Simulation summary

Calculations on monoclinic TlAuI2 (C2/m) (-1% uniaxial strain parallel to [001]) with r2SCAN (remark: without LO-TO splitting) yield a top optical phonon of 198 cm-1. Calculations on ScLiGaAl (Pmmm) with SevenNet-l3i5 (machine-learned potential) (remark: doubtful: it relaxed to a cell whose proportions differ from the given one's by over 8%; without LO-TO splitting) yield a top optical phonon of 381 cm-1. Calculations on tetragonal La2MgZnN (P4/mmm) (at 4.5 GPa) with r2SCAN (remark: without LO-TO splitting) yield a top optical phonon of 585 cm-1. Calculations on YScAu2Ge2 (P3m1) with SevenNet-l3i5 (machine-learned potential) (remark: without LO-TO splitting) yield a top optical phonon of 182 cm-1. Calculations on Ta5Hg (P4/mmm) (on the lattice of Zr5Hg) with r2SCAN (remark: without LO-TO splitting) yield a top optical phonon of 173 cm-1. Measurements on Ge0.25Si0.75 (diamond-type random alloy, Fd-3m) find a highest zone-centre phonon of 502 cm⁻¹ (film, 300 K, Raman scattering). Calculations on monoclinic ordered Ge0.25Si0.75 (P2/m) with PBEsol (remark: without LO-TO splitting) yield a top optical phonon of 494 cm-1. With PET-OMat-S (machine-learned potential), we obtain for tetragonal Al7As5Sb2 (I-4m2) (remark: without LO-TO splitting) a top optical phonon of 369 cm-1. Calculations on ε-Au3In with PET-MAD-S 1.6 (machine-learned potential) (remark: without LO-TO splitting) yield a top optical phonon of 140 cm-1. Calculations on monoclinic LaTe2 (P21/c) with PBEsol (remark: without LO-TO splitting) yield a top optical phonon of 153 cm-1. With PBEsol, we obtain for tetragonal Ti3Fe2Zn (P4/mmm) (at 5 GPa) (remark: without LO-TO splitting) a top optical phonon of 360 cm-1. With PBEsol, we obtain for rhombohedral ordered MgGa1.5Al0.5O4 (R3m) (biaxial ε∥ = -1.5%, (0001) plane) (remark: without LO-TO splitting) a top optical phonon of 732 cm-1. With HSE06, we obtain for trigonal ordered Ba0.5Sr0.5CaOS (P3m1) (remark: without LO-TO splitting) a top optical phonon of 560 cm-1. Calculations on Pb2MgSSe2 (Imm2) (-0.75% uniaxial strain along [100]) with PBEsol (remark: without LO-TO splitting) yield a top optical phonon of 222 cm-1. Calculations on tetragonal ordered Sc0.2In0.8N (I4/m) with r2SCAN (remark: without LO-TO splitting) yield a top optical phonon of 520 cm-1. Calculations on rhombohedral ThOsH6 (R-3m) (biaxial ε∥ = +1%, (10-10) plane) with r2SCAN (remark: without LO-TO splitting) yield a top optical phonon of 2113 cm-1. Calculations on Cd5S3Se2 (I-4m2) with PBEsol (remark: without LO-TO splitting) yield a top optical phonon of 278 cm-1.